First-principles data

Formula & Space group & Case & Method & Remark & Result & experiment \\
\hline
C11b Ge$_{2}$Mo & - & - & DFT-LDA & - & volume 14.5 Å³ per atom & Ge2Mo (Pnma): volume 15.65 Å³/atom (diffraction) \\
AcLi$_{2}$NaP$_{2}$ & #164 & - & GGA-PBEsol & - & hole mass (harmonic mean over directions) 0.436 m_e; shear modulus (Hill average) 42.28 GPa; Young's modulus (Hill average) 100.2 GPa; elastic constant C11 113.5 GPa; elastic constant C12 25.60 GPa & - \\
AsCa$_{2}$O$_{6}$Ru & #12 & - & r²SCAN & - & net magnetic moment 0.10 μB per atom & - \\
WMo2VO8 & P2/m & - & PBEsol+DMFT & - & largest lasting moment of a d shell in the paramagnet 1.615 μB; largest instantaneous moment of a d shell 2.152 μB & - \\
GaAlAs2 & Cm & - & r²SCAN & - & mean distance from the As site to its 4 nearest neighbours 2.457 Å & - \\
Ga$_{5}$Ni$_{2}$RhRu$_{2}$ & #166 & -0.5% [0001] uniaxial strain & GGA-PBEsol & - & reflectance at 589 nm 47.51 %; refractive index at 589 nm 2.823; extinction coefficient at 589 nm 2.627; refractive index at 193 nm 2.452; extinction coefficient at 193 nm 2.390 & - \\
ordered TiP$_{0.25}$Sb$_{0.625}$As$_{0.125}$ & #42 & - & SevenNet-0 (machine-learned potential) & doubtful: it relaxed to a cell whose proportions differ from the given one's by over 8% & shear modulus (Hill average) 35.30 GPa; Young's modulus (Hill average) 94.23 GPa; Poisson's ratio (Hill average) 0.335; longitudinal speed of sound in a polycrystal 4.874 km/s; transverse speed of sound in a polycrystal 2.429 km/s; elastic Debye temperature 301.1 K & - \\
ordered Cd$_{0.5}$Hg$_{0.5}$Te$_{0.75}$S$_{0.25}$ & #1 & - & GGA-PBEsol & doubtful: it relaxed to a cell whose proportions differ from the given one's by over 8% & lowest optical phonon at the zone centre (negative if imaginary) 24.61 cm⁻¹ & - \\
ZnSb2Te & R3m & - & HSE06+D3(BJ) & - & calculated band gap 0.35 eV & - \\
HfO$_{4}$Sn & #31 & +3% [001] uniaxial strain & r²SCAN & - & lattice constant a 3.192 Å; lattice constant b 9.410 Å; lattice constant c 4.940 Å; density 8.085 g/cm³; mean distance to the nearest neighbour 2.075 Å; shortest distance from O to its first shell of neighbours 2.073 Å & - \\
Ga5AsSb4 & I-4 & - & r²SCAN & doubtful: two programs disagree under PBEsol & density 5.496 g/cm³ & - \\
Cl$_{2}$HK & #166 & - & rev-vdW-DF2 & doubtful & hole mass (harmonic mean over directions) 1.899 m_e & - \\
AlCa$_{5}$Pb$_{4}$ & #123 & - & r²SCAN & - & volume 28.9 Å³ per atom & - \\
AgBr$_{2}$Cl$_{2}$Tl & #8 & - & r²SCAN & doubtful: it includes the strain energy of another functional's geometry & formation energy -0.73 eV per atom & - \\
Mg$_{2}$P$_{2}$Sr & #139 & - & HSE & - & formation energy -0.94 eV per atom & - \\
ordered In$_{0.25}$Al$_{0.75}$P$_{0.25}$As$_{0.75}$ & #25 & -2.4% [001] uniaxial strain & HSE & - & lattice constant a 4.079 Å; lattice constant b 4.079 Å; lattice constant c 11.20 Å; density 4.025 g/cm³; mean distance to the nearest neighbour 2.450 Å; shortest distance from In to its first shell of neighbours 2.591 Å & - \\
Al$_{2}$B$_{2}$Mn & #127 & - & GGA-PBEsol & - & formation energy -0.17 eV per atom & - \\
Co$_{5}$IrSc$_{6}$ & #65 & uniaxially strained by +4.5% along [001], zero transverse strain & HSE & - & calculated band gap 0.00 eV & - \\
CoGe$_{4}$Pt$_{7}$ & #6 & (001) biaxial strain, ε$_{∥}$ = +3%, ε$_{⊥}$ = 0 & GGA-PBEsol & - & mean distance to the nearest neighbour 2.481 Å; shortest distance from Pt to its first shell of neighbours 2.454 Å; longest distance from Pt to its first shell of neighbours 3.359 Å & - \\
ordered GaTe$_{0.5}$S$_{0.5}$ & #123 & - & r²SCAN & - & formation energy -0.24 eV per atom & - \\
Al$_{2}$CdGeO$_{5}$ & #156 & - & MS2 & doubtful: it includes the strain energy of another functional's geometry & formation energy -1.84 eV per atom & - \\
CdLa$_{3}$O$_{4}$ & #221 & - & GGA-PBEsol & doubtful & density of states within about 0.4 eV of the Fermi level 0.367 states/eV per atom & - \\
AlIn3Ga4As6Sb2 & Pm & - & PET-OMAD-S (machine-learned potential) & without LO-TO splitting & highest zone-center phonon frequency 333 cm⁻¹ & - \\
Mn$_{3}$O$_{7}$P & #160 & - & GGA-PBEsol & - & net magnetic moment 1.09 μB per atom & - \\
ordered In$_{0.5}$Ga$_{1.5}$NAs & #35 & - & OFR2 & - & formation energy -0.16 eV per atom & - \\
RbVCl6 & C2/m & - & GGA-PBEsol & - & lowest optical phonon at the zone centre (negative if imaginary) 39.92 cm⁻¹ & - \\
Co$_{6}$CuTa & #123 & +3% [001] uniaxial strain & vdW-DF-cx & - & calculated band gap 0.00 eV & - \\
HfLiNi$_{4}$ & #216 & - & HSE & without LO-TO splitting & highest zone-center phonon frequency 385 cm⁻¹ & - \\
Ag2YGaGeO6 & C2 & at 3 GPa & HSE & - & calculated band gap 2.78 eV & - \\
WRu5Al4 & P4/mmm & - & r²SCAN & - & density of states within about 0.2 eV of the Fermi level 0.704 states/eV per atom & - \\
Ga2In5As2Sb5 & R3m & - & GGA-PBEsol & - & volume 31.1 Å³ per atom & - \\
Al$_{3}$FeIr$_{2}$ & #123 & - & MACE-MPA-0 (machine-learned potential) & - & formation energy -0.77 eV per atom & - \\